{"compound": "rhombohedral scandium bismuth oxide ScBiO3", "space_group": "R-3", "system": "at 2 GPa", "method": "DFT-PBEsol", "atomic volume [Å³/atom]": 13, "measured": "ScBiO3 (C2) at ambient pressure: volume 13.73 Å³/atom (diffraction)"}